According to HSE06@PBE, rhombohedral Al2AsSb (R3m) ((0001)-plane biaxial strain: +0.8%) has a calculated electronic band gap of 0.90 eV.
According to DFT-PBEsol, tetragonal Ga2AlSb3 (gallium aluminum antimonide) (I-4m2) (ε_biax = -3% in the (001) plane, all other strains zero) has a strain energy of 21.32 meV/atom and an average in-plane stress (tensile positive) of -4.136 GPa.
At the PET-MAD-S 1.6 (machine-learned potential) level, monoclinic CuZr intermetallic (Cm) shows a formation enthalpy of -0.15 eV/atom.
At the DFT-PBEsol level, cubic Ge5SiN8 (F-43m) (under uniaxial strain of +4.5% in the [111] direction, other dimensions fixed) (remark: doubtful) shows a hole effective mass mh* harmonically averaged over directions of 1.070 m_e.
According to PET-OMat-S+D3(BJ) (machine-learned potential), rhombohedral Sn3SiO8 (R-3) has a volume per atom of 10.3 A^3/atom.
At the PET-MAD-S 1.6 (machine-learned potential) level, hexagonal RhSn intermetallic (P63/mmc) shows a volume per atom of 19.0 A^3/atom. Measurements on RhSn (P213) find a volume of 16.92 Å³/atom (diffraction).
At the PBE+D3(BJ) level, trigonal VWS2Se2 (P3m1) ((0001)-plane biaxial strain: +1%) shows a unit-cell parameter a of 3.248 Å, a c-axis lattice parameter of 12.18 Å, a D_calc of 6.817 g/cm3, a ⟨dNN⟩ of 2.427 Å, a minimum distance from W to its nearest neighbors of 2.416 Å and a maximum first-shell bond length around tungsten of 2.538 Å.
At the MACE-MPA-0 (machine-learned potential) level, Fe3O5 (Amm2) (remark: doubtful) shows a K0 of 149 GPa.
At the LAK level, Ti2NbTa2C5 (R3m) (-3% uniaxial strain along [1-100]) shows a density of states within about 0.2 eV of the Fermi energy of 0.260 states/eV per atom.
At the DFT-PBE level, rhombohedral Na3CuI4 (sodium copper iodide) (R-3m) shows a formation enthalpy of -1.00 eV/atom.
According to DFT-r2SCAN, monoclinic HfNbTi2O8 (hafnium niobium titanium oxide) (Cm) ((001)-plane biaxial strain: +1.5%) has a volume per atom of 13.3 A^3/atom.
At the r²SCAN+rVV10 level, tetragonal Ca2TiZrO6 (calcium titanium zirconium oxide) (P4/mmm) shows a me* of 0.64 m_e.
According to DFT-PBEsol, rhombohedral Co3NiAl4 intermetallic (R3) has a density of states within about 0.2 eV of the Fermi energy of 0.757 states/eV per atom.
At the DFT-PBEsol level, hexagonal LiRh intermetallic (P-6m2) ((0001)-plane biaxial strain: -3%) shows a density of states within about 0.2 eV of the Fermi energy of 0.658 states/eV per atom, an average electron speed at the Fermi level of 4.898 10⁵ m/s, a strain energy of 35.35 meV/atom and an average in-plane stress (tensile positive) of -15.47 GPa.
At the PET-MAD-S 1.6+D3(BJ) (machine-learned potential) level, hexagonal Y4As2S3 (P-6m2) shows a formation enthalpy of -1.95 eV/atom.
At the DFT-r2SCAN level, aluminum antimonide (AlSb) shows a Voigt–Reuss–Hill shear modulus of 32.65 GPa, a Hill-averaged Young's modulus of 82.06 GPa, a C11 of 86.64 GPa, a C12 of 40.99 GPa and a C44 of 41.50 GPa. In experiments on it, the shear modulus is 31.9 GPa, the Young's modulus is 83 GPa (polycrystal, 298 K), the C11 is 87.7 GPa (cubic), the C12 is 44.27 GPa (single crystal, 300 K) and the C44 is 41.6 GPa (cubic ZnS structure).
At the vdW-DF-cx level, rhombohedral PbTiSb2 (lead titanium antimonide) (R3m) (-1.2% strain applied along the [0001] axis) shows a strain energy of 0.234 meV/atom and a uniaxial stress (+ tensile, − compressive) of -0.092 GPa.
According to DFT-PBE, Al2TaNbO8 (Cm) (+2.4% biaxial strain in the (001) plane) has a me* of 1.59 m_e.
At the PET-MAD-S 1.6 (machine-learned potential) level, tetragonal HfSnS4 (hafnium tin sulfide) (P-4m2) shows a wavenumber of the lowest-lying optical phonon at the Brillouin zone centre (negative if imaginary) of 51.94 cm-1.
According to DFT-r2SCAN, a 2D sheet of GeSb2STe3 (uniaxially strained in-plane by +1.5%, normal to a shortest lattice vector) (remark: doubtful) has an ionization potential of 5.10 eV.
At the DFT-PBE level, cubic LiIrGa2 intermetallic (Fm-3m) shows a wavenumber of the lowest-lying optical phonon at the Brillouin zone centre (negative if imaginary) of 137.9 cm-1.
According to DFT-PBE, monoclinic ScYSi2O7 (C2/m) (C2 ordering, 67% unlike pairs) has a me* of 2.22 m_e.
At the PBE+D3(BJ) level, 1T-hafnium disulfide shows a volume per atom of 21.6 A^3/atom.
At the DFT-PBEsol level, rutile SnO2 (P42/mnm) (+0.75% uniaxial strain along [100]) shows a volume per atom of 12.1 A^3/atom. Experimentally, unstrained SnO2 (P42/mnm) has a volume of 11.91 Å³/atom (diffraction).
According to DFT-PBE, rhombohedral Fe4Co3 intermetallic (R-3m) has a unit-cell parameter a of 2.535 Å, a c-axis lattice parameter of 43.39 Å, a D_calc of 8.258 g/cm3, a ⟨dNN⟩ of 2.502 Å, a minimum distance from Co to its nearest neighbors of 2.465 Å and a maximum first-shell bond length around cobalt of 2.542 Å.
According to DFT-HSE06, tetragonal K2IBr (P4/mmm) has a calculated electronic band gap of 5.17 eV.
According to PET-OMat-S (machine-learned potential), tetragonal Hg5S4Se (I-4m2) has a C44 of 24.90 GPa, a Voigt-Reuss-Hill Poisson ratio ν_VRH of 0.343, a polycrystalline longitudinal sound velocity of 3.088 km s⁻¹, a transverse sound velocity vt of the polycrystalline aggregate of 1.512 km s⁻¹ and a Debye temperature (elastic) of 167.0 K.
According to DFT-PBEsol, MgZn4O5 (I-4m2) has a me* of 0.18 m_e.
At the AM05 level, cubic calcium chloride (CaCl2) (Fm-3m) ((001)-plane biaxial strain: +2%) shows a wavenumber of the lowest-lying optical phonon at the Brillouin zone centre (negative if imaginary) of 129.6 cm-1, a direction-averaged optical dielectric constant of 3.106, an orientationally averaged refractive index in the long-wavelength limit of 1.762 and a Δn (ne − no) of -0.003. In the lab, unstrained CaCl2 (phase not stated) shows a refractive index of 1.52 (orthorhombic).
According to DFT-PBE, orthorhombic BaCaHf2O6 (barium calcium hafnium oxide) (Pmm2) has a Voigt–Reuss–Hill shear modulus of 75.17 GPa, a Hill-averaged Young's modulus of 192.2 GPa, a Voigt-Reuss-Hill Poisson ratio ν_VRH of 0.278, a polycrystalline longitudinal sound velocity of 5.801 km s⁻¹ and a transverse sound velocity vt of the polycrystalline aggregate of 3.216 km s⁻¹.
According to DFT-PBEsol, rhombohedral Ba10P5ClBr4 (R-3m) has a D_calc of 4.386 g/cm3, a ⟨dNN⟩ of 3.224 Å, a unit-cell parameter a of 4.624 Å, a c-axis lattice parameter of 115.5 Å and a mean distance d_avg of the 6 nearest atoms from the P site of 3.150 Å.
According to SCAN, a 2D sheet of CdSnI4 (cadmium tin iodide) has an EA of 3.85 eV.